Crystal & Space group & System & experiment & Method & Remark & Result \\
\hline
alpha-quartz SiO2 & P3221 & - & formation enthalpy = -910.9 kJ/mol, or -3.147 eV/atom (low quartz (α-quartz), 298 K) & DFT-PBEsol & - & energy of formation -2.77 eV per atom \\
perovskite-type BLaRh3 & - & +2.25% uniaxial deformation along [001] & unstrained BLaRh3 (Pm-3m): volume = 15.42 Å³/atom (diffraction) & revPBE & - & volume 16.2 Å³ per atom \\
tetragonal CuNaTe & P4/nmm & - & - & DFT (LDA) & - & energy of formation -0.43 eV per atom \\
tetragonal GaO4ScSr & I4mm & - & - & DFT-PBE & - & energy of formation -2.50 eV per atom \\
PtNiSi2 & Pmc21 & +1.2% uniaxial strain along [010] & - & DFT-PBEsol & - & density of states within about 0.2 eV of the Fermi level 0.261 states/eV per atom; energy relative to the unstrained cell 1.193 meV/atom; uniaxial stress, positive in tension 2.253 GPa \\
PbZrN2 & P3m1 & at 1.5 GPa & - & HSEsol & - & theoretical band gap 1.36 eV \\
cubic O2Ti & Fm-3m & lattice parameters set to ZrO2 values & unstrained O2Ti (anatase, I41/amd): hole mass = 0.8 m_e (298 K) & DFT-PBE & - & hole mass (harmonic mean over directions) 0.577 m_e \\
tetragonal Cl6Cs2InLi & P4/mmm & +1.2% uniaxial deformation along [110] & - & HSE06@PBE & - & theoretical smallest direct gap 2.495 eV \\
Zn3AlGaO6 & R3m & - & - & DFT-PBE & - & hole mass (harmonic mean over directions) 1.130 m_e \\
A15 SiV3 & - & (001) plane strained biaxially by -2% & - & DFT-PBE & - & density of states within about 0.2 eV of the Fermi level 1.302 states/eV per atom; energy relative to the unstrained cell 6.820 meV/atom; mean in-plane stress, positive in tension -5.974 GPa \\
cubic BaO3Sn & - & +1% uniaxial deformation along [001] & unstrained BaO3Sn (cubic perovskite, Pm-3m): band gap = 2.99 eV (single crystal, 300 K, optical absorption) & DFT (LDA) & - & theoretical band gap 0.58 eV \\
SrCaTa2O6 & I-42m & - & - & DFT-PBEsol & - & density of states within about 0.2 eV of the Fermi level 0.259 states/eV per atom \\
BiSe4Ta & - & 2D sheet, uniaxial strain of +1% in the sheet plane, transverse to the shortest primitive vector & - & optB88-vdW & - & density of states within about 0.2 eV of the Fermi level 0.281 states/eV per atom; energy relative to the unstrained cell 0.747 meV/atom; uniaxial stress, positive in tension 0.561 N/m \\
hexagonal AgSi3 & P63/mmc & - & - & MACE-MPA-0 (machine-learned potential) & - & energy of formation 0.55 eV per atom \\
Ruddlesden-Popper Ba2O4Sn & - & - & volume = 16.17 Å³/atom (diffraction) & CHGNet 0.3.0+D3(BJ) (machine-learned potential) & - & volume 16.7 Å³ per atom \\
high-temperature clinoenstatite (MgSiO3) & C2/c & +1% biaxial strain in the (010) plane & unstrained MgSiO3 (Pbca): volume = 10.41 Å³/atom (diffraction) & DFT-PBE & - & volume 10.6 Å³ per atom \\
hexagonal NiPtSn & P63/mmc & 10 GPa & - & DFT-PBEsol & - & lattice constant a 4.282 Å; lattice constant c 5.401 Å; density 14.42 g/cm³; mean distance to the nearest neighbour 2.548 Å; mean distance from the Sn site to its 3 nearest neighbours 2.472 Å \\
rhombohedral HfNOTi & R3m & - & - & LAK & - & density of states within about 0.2 eV of the Fermi level 0.407 states/eV per atom; mean Fermi velocity 5.559 10⁵ m/s \\
Ca2LaFeO6 & R-3 & -2.4% biaxial strain in the (0001) plane & - & DFT-PBE & - & strain normal to the (0001) plane 1.785 % \\
SiGe & Pmma & +3.6% uniaxial strain along [001] & - & DFT-PBE & - & lowest optical phonon at the zone centre (negative if imaginary) 102.8 cm⁻¹ \\
rhombohedral ordered KCl0.6Br0.4 & R-3m & - & - & PET-OMAD-S (machine-learned potential) & - & bulk modulus 18 GPa \\
monoclinic HfSi8Ti2Zr & Cm & (001) plane strained biaxially by +1.6% & - & DFT-PBE & - & lattice constant a 7.348 Å; lattice constant b 7.363 Å; lattice constant c 7.249 Å; density 5.166 g/cm³; mean distance to the nearest neighbour 2.570 Å; shortest distance from Si to its first shell of neighbours 2.430 Å \\
InS & - & 2D sheet, lattice parameters set to InSe values & - & DFT-PBEsol & - & ionization potential 6.17 eV \\
tetragonal ordered W0.5Mo0.5O3 & P4mm & - & - & DFT-PBEsol & doubtful & shortest distance from Mo to its first shell of neighbours 1.701 Å \\